First-principles data

alpha-zinc silicate was studied in HSE06, on the structure from r2SCAN, where its electronic permittivity in HSE06 equals 2.82. rock salt manganese mononitride (Fm-3m, #225) was studied in DFT-r2SCAN, where its largest atomic moment equals 3.30 μB, its magnetisation equals 0.00 T, its size of the spin polarisation at Fermi level equals 0.0 % and its lead of parallel spins over the best other order equals -121 meV per magnetic atom. Experimentally, MnN (θ, tetragonally distorted rocksalt, I4/mmm) has an ordered moment of 3.3 μB (for Mn, 298 K, neutron powder diffraction). KTi2TaS6 (P-31m, #162) was studied in r2SCAN+rVV10, for the best-conducting or the mean polarisation, where its energy of the lowest plasmon for the best-conducting or the mean polarisation equals 0.99 eV. HgCl2 (R-3m) was studied in r2SCAN+rVV10, averaged at 300 K, where its mean hole mass equals 1.768 mₑ. Within DFT-HSE06, silver chromium disulfide (AgCrS2) (R3m, #160) is found to have a calculated least direct gap of 2.57 eV. Within r2SCAN+rVV10, Ba2MgCl6 (I4/mmm) is found to have a net magnetic moment of 0.00 μB/atom. Within DFT-r2SCAN, CaPtH2 (P4/mmm, #123) is found to have a density of 8.22 g/cm³, an energy above competing phases of 51 meV/atom, a cohesive energy of 3.80 eV/atom and a states at Fermi level of 0.22 per eV per atom. LaZn4 (I4/mmm, #139) was studied in DFT-r2SCAN, where its volume equals 19.4 Å³/atom. Experiment gives LaZn4 (Cmcm) a volume of 20.01 Å³/atom (296 K, diffraction). K2Ba (P63/mmc, #194) was studied in DFT-r2SCAN, where its density equals 1.66 g/cm³, its cohesive energy equals 1.14 eV/atom and its states at Fermi level equals 0.933 per eV per atom. Within DFT-PBE, ZrCd2Pb (P4/mmm) is found to have a volume of 22.9 Å³/atom. potassium hexaiodoplatinate (K2PtI6) (I4/m, #87) was studied in r2SCAN+rVV10, where its formation energy equals -0.88 eV/atom. Within anisotropic Eliashberg theory in PBEsol, L12 TiIr3 (Pm-3m) is found to have a superconducting temperature by anisotropic Eliashberg theory of 0.4 K.